DFT results

We ran SevenNet-l3i5 (machine-learned potential) on Co2RhNi2Al5 intermetallic (P4mm) and found that its minimum optical phonon frequency ω_min at the Γ point (imaginary modes negative) is 71.02 cm^-1. We ran HSE06+D3(BJ) on VSe2 (R3m) (on the lattice of TaSe2) and found that its maximum local spin moment is 1.351 Bohr magnetons. We ran HSE on calcium stannate (P4/mbm) (cell parameters taken from CaZrO3) and found that its average nearest-neighbour interatomic distance is 2.156 Å and its average distance from the Sn site to its 6 nearest neighbors is 2.068 Å. We ran HSE on Nb2Ru3Sn2 intermetallic (R3m) ([1-100]–[11-20] shear strain: +0.75%) and found that its average nearest-neighbour interatomic distance is 2.654 Å, its distance from niobium to the closest atom in its first coordination shell is 2.648 Å and its longest Nb bond length in the first coordination shell is 3.073 Å. When Co2Sn3 intermetallic (P63/mmc) is calculated with GGA-PBEsol, the E_form is -0.09 eV/atom. When Mn5Zn intermetallic (Cmmm) is calculated with GGA-PBEsol, the average DOS within approximately ±0.2 eV of the Fermi level is 0.936 states/eV per atom, the spin polarisation of the electronic states near the Fermi level is 45.88 %, the isotropic shear modulus μ (Hill approximation) is 88.14 GPa, the E_VRH is 232.5 GPa, the maximum local spin moment is 2.574 Bohr magnetons and the polycrystalline Poisson's ratio ν (Hill average) is 0.319. When Y2AsSb (R-3m) is calculated with SevenNet-l3i5 (machine-learned potential), the K0 is 68 GPa. When the scandium bismuth sulfide ScBiS2 (C2/c) is calculated with GGA-PBEsol, the E_form is -1.29 eV/atom. We ran PET-MAD-S 1.6 (machine-learned potential) on Zn4Mg3Se3Te4 (R3m) and found that its elastic tensor component C44 is 16.49 GPa, its polycrystalline Poisson's ratio ν (Hill average) is 0.302, its speed of sound (longitudinal, polycrystalline) is 3.923 km s⁻¹, its transverse acoustic velocity vT in polycrystalline form is 2.090 km s⁻¹ and its Debye temperature from elastic wave velocities is 229.3 K. We ran HSE06+D3(BJ) on ordered Ta0.5Nb0.5Te2 (R3m) and found that its calculated band gap Eg is 0.00 eV. We ran PBEsol+DMFT on Rh2CoGe (I4/mmm) (on the lattice of Rh2CoPb) and found that its calculated band gap Eg is 0.00 eV. We ran r²SCAN on Ga4Al2P3As3 (Pm) (+2.4% uniaxial strain along [100]) and found that its calculated band gap Eg is 1.37 eV. When Zr2CrWTa4C8 (P-1) (+3% (001) biaxial strain) is calculated with HSE, the average DOS within approximately ±0.4 eV of the Fermi level is 0.252 states/eV per atom, the spin polarisation of the electronic states near the Fermi level is -4.04 %, the maximum local spin moment is 2.651 Bohr magnetons, the energy relative to the unstrained structure is 38.99 meV/atom and the average in-plane stress (tensile positive) is 17.75 GPa. When XeC2O4F2 (C2/m) (-4.5% (100) biaxial strain) is calculated with rVV10, the effective mass of electrons is 2.53 mₑ. We ran GGA-PBEsol on Ta4FeCu3 intermetallic (Pmmm) (cell parameters taken from Hf4FeCu3) and found that its net magnetic moment μ is 0.13 μ_B/atom. When the scandium zirconium oxide Sc2ZrO (P63/mmc) is calculated with LDA, the average DOS within approximately ±0.2 eV of the Fermi level is 0.717 states/eV per atom. We ran GW (G0W0@r2SCAN) on the cesium vanadium chloride CsVCl6 (R-3m) and found that its calculated band gap Eg is 2.92 eV. We ran EAM (force field) on MgPd4Ag4 intermetallic (I4/mmm) and found that its average volume per atom is 16.4 A^3/atom. When BiNiO3 (R3c) (+2% uniaxial strain along [0001], other dimensions held) is calculated with GAM, the calculated band gap Eg is 0.00 eV. Experiment gives unstrained BiNiO3 (triclinic distorted perovskite, P-1) a band gap of 1.1 eV (powder, soft X-ray emission and absorption). When Ag3GeF7 (R3m) is calculated with r2SCANh, the strong optical absorption onset E_onset at 10 μm⁻¹ is 3.998 eV, the reflectivity at 589 nm is 7.380 %, the real refractive index (589 nm) is 1.746, the imaginary part of the refractive index at 589 nm is 0.000, the real refractive index (193 nm) is 1.569 and the imaginary part of the refractive index at 193 nm is 0.294. When the hafnium titanium carbide Hf2Ti2C3 (C2/m) is calculated with SOGGA, the average DOS within approximately ±0.2 eV of the Fermi level is 0.372 states/eV per atom. We ran GW (G0W0@HSE06) on the yttrium scandium gallium nitride YSc4GaN6 (P3m1) (cell parameters taken from YSc4InN6) and found that its calculated band gap Eg is 1.42 eV. We ran HSE on SnMn2SeS2 (C2/m) (cell parameters taken from SnPt2SeS2) and found that its average DOS within approximately ±0.4 eV of the Fermi level is 0.124 states/eV per atom, its spin polarisation of the electronic states near the Fermi level is 88.46 % and its maximum local spin moment is 4.538 Bohr magnetons. We ran HSE on the potassium cadmium fluoride KCd2F5 (Immm) and found that its calculated band gap Eg is 5.41 eV. We ran MACE-MPA-0 (machine-learned potential) on CaYCu2Ga intermetallic (Imm2) (cell parameters taken from CaYIr2Ga) and found that its isotropic shear modulus μ (Hill approximation) is 18.85 GPa, its E_VRH is 50.54 GPa, its polycrystalline Poisson's ratio ν (Hill average) is 0.341, its speed of sound (longitudinal, polycrystalline) is 3.846 km s⁻¹, its transverse acoustic velocity vT in polycrystalline form is 1.891 km s⁻¹ and its Debye temperature from elastic wave velocities is 230.9 K. When RuCoNi2Si8 (R-3m) (-2% uniaxial strain along [1-100]) is calculated with MACE-MPA-0 (machine-learned potential), the average volume per atom is 13.7 A^3/atom. We ran HSE on Ru3RhNiAl5 intermetallic (P4mm) and found that its E_form is -0.97 eV/atom. When Pb3SiC6 (R3m) is calculated with rev-vdW-DF2, the average volume per atom is 14.8 A^3/atom. We ran HSE06+BSE on the aluminum zirconium hafnium oxide Al4ZrHfO10 (Amm2) and found that its binding energy Eb of the lowest-energy direct exciton is 1.256 eV, its lowest optically allowed excitonic transition energy is 5.486 eV and its refractive index at 589 nm including excitonic effects is 1.928. When AuIn2SnBi intermetallic (P3m1) (-1.5% (0001) biaxial strain) is calculated with r²SCAN, the average volume per atom is 27.1 A^3/atom. We ran r²SCAN on NiPd3InBi (P3m1) and found that its calculated band gap Eg is 0.00 eV. When C12H9NOS2 (P21/c) (at p = 2 GPa) is calculated with rVV10 (remark: doubtful: the cell isn't fully relaxed), the minimum optical phonon frequency ω_min at the Γ point (imaginary modes negative) is 18.16 cm^-1.